Calculated properties

[HSEsol] CdErCsTe3 (Cmcm) (remark: 4f levels left out): computed energy gap = 2.1 eV
[HSE06 hybrid DFT] ZrGaSe (P4/nmm), temperature: 300, grain: 1: proportion of heat-carrying phonon scattering due to 4-phonon interactions at 300 K (Peierls-Boltzmann equation, HSE06 hybrid functional) = 11.0 %, phonon mean free path at 50% cumulative lattice thermal conductivity at 300 K (BTE, HSE06) = 19.6 nm
[r²SCAN+U] CaV2O(PO4)2 (Pnma) (remark: the magnetic order is undecided): site magnetic moment (max.) = 1.60 Bohr magnetons, μ0M = 0.28 T, min(E_non-FM) − EFM = 1 meV per magnetic atom
[r²SCAN+rVV10] Sn2SiTe6 (C2/c): bulk elastic modulus = 17 GPa
[r2SCAN meta-GGA] Ta2LaLi2O7 (I4/mmm), (001) surface: work function = 1.1 eV
[r2SCAN meta-GGA] Zn3Ni2Ge (Fd-3m), (311) surface, spin polarisation off: surface energy per unit area = 1.4 J/m²
[Slack's formula on r²SCAN+U+rVV10's elastic constants] rock-salt magnesia: lattice thermal conductivity at 300 K from the Slack model = 178.4 W/(m K); vs measured: thermal conductivity = 60 W/(m K) (295 K)
[Boltzmann equation in the hybrid HSE06, with Li's mass set to 85.5] LaLiF4 (I41/a), temperature: 300, mass of: Li, mass: 85.5: coherence fraction κC/κL at 300 K (HSE06 phonon BTE, one element's mass changed) = 12.00 %, HSE06-BTE ratio of four-phonon to total scattering for heat-conducting modes at T = 300 K, with the mass of one atomic species altered = 9.0 %, phonon mean free path at 50% cumulative lattice thermal conductivity at 300 K (BTE, HSE06, one element's mass changed) = 26.8 nm, κL along a at 300 K (HSE06 BTE, one element's mass changed) = 2.68 W/(m K), b-axis lattice thermal conductivity κ_lat at 300 K with mass substitution on one element (HSE06, phonon BTE) = 2.68 W/(m K), HSE06 phonon thermal conductivity in the c direction at 300 K from the Boltzmann transport equation with the mass of one atomic species changed = 3.22 W/(m K)
[r2SCAN meta-GGA] Ru6Bi4O19 (P1): bulk elastic modulus = 81 GPa
[r2SCAN meta-GGA] PrSbTe (P4/nmm) (remark: 4f moments left out): magnetization M = 0.0 μB per atom
[phonons at Γ and the response to a field (r²SCAN+rVV10)] Cd2Sn2AsP3 (C2): static dielectric constant used in AMSET = 14.0, effective polar phonon energy = 35 meV
[r²SCAN+rVV10] KIrS2 (R-3m): ΔHf = -0.9 eV/atom
[r2SCAN meta-GGA] Al8CoTa2 (P4/mmm): ΔHf = -0.3 eV/atom
[isotropic Eliashberg theory in r²SCAN] C54 titanium disilicide (Fddd), spin-orbit: if heavy: superconducting Tc within the isotropic approximation to Eliashberg theory = 0.0 K
[r2SCAN meta-GGA] RuGdPO (P4/nmm): magnetization M = 0.0 μB per atom
[r2SCAN meta-GGA] stannite-type copper zinc silicon sulfide: ε_elec from r2SCAN = 6.76